First-principles data

## Ba2Sr2Ag2PbBi2Te6 (space group R-3m)
r²SCAN+rVV10 results
E_form: -1.14 eV atom⁻¹

## Ga2Ti7O6 (space group C2/m)
r²SCAN+DMFT at 600 K, paramagnetic results
DMFT mass enhancement 1/Z: 1.24
linear specific-heat coefficient γ (DMFT, per f.u.): 16.5 mJ/(mol K²)
DMFT local moment μ_loc (instantaneous): 1.5 μB
long-lived local magnetic moment (DMFT): 0.15 μB
DMFT bandgap Eg in the PM phase: 0.0 eV

## Y2Cu3As4 (space group P4/nmm)
r²SCAN+rVV10 results
ρ: 6.92 g/cm³
energy relative to competing phases: 75 meV/atom
atomization energy per atom: 4.48 eV atom⁻¹
density of states at the Fermi energy: 0.24 per eV per atom

## ZrNb3Fe8 (space group P-4m2), (201) surface
r²SCAN results
surface energy σ: 2.67 J m⁻²

## TiYLaO5 (space group P2_1/m)
r²SCAN results
theoretical Eg (direct): 4.00 eV

## Nb2V9SiB6 (space group P4/mcc)
r²SCAN results
compression modulus: 241 GPa

## Ni2SiO4 (space group Fd-3m)
r²SCAN+U results
maximum local magnetic moment: 1.70 μB
net magnetization: 0.00 T
energy of the lowest non-ferromagnetic order relative to the ferromagnetic state: -2.1 meV per magnetic atom
observed: Ni2SiO4 (Pnma): ordered moment = 2.08 μB (for Ni, 2 K, neutron powder diffraction)

## InB (space group P-1)
r²SCAN results
V/N: 17.5 Å3/atom

## KLiTiF5 (space group P4/nmm)
r²SCAN+U results
V/N: 12.4 Å3/atom

## Sr4S3 (space group Pm-3m)
r²SCAN results
V/N: 31.6 Å3/atom

## Li3Hf2Cu3 (space group P4/mmm)
r²SCAN results
net magnetic moment μ: 0.14 μB/atom

## Y3Gd2SrNaO5Cl6 (space group Cm)
HSE06 results
theoretical Eg (direct): 0.68 eV
ρ: 4.09 g/cm³
energy relative to competing phases: 69 meV/atom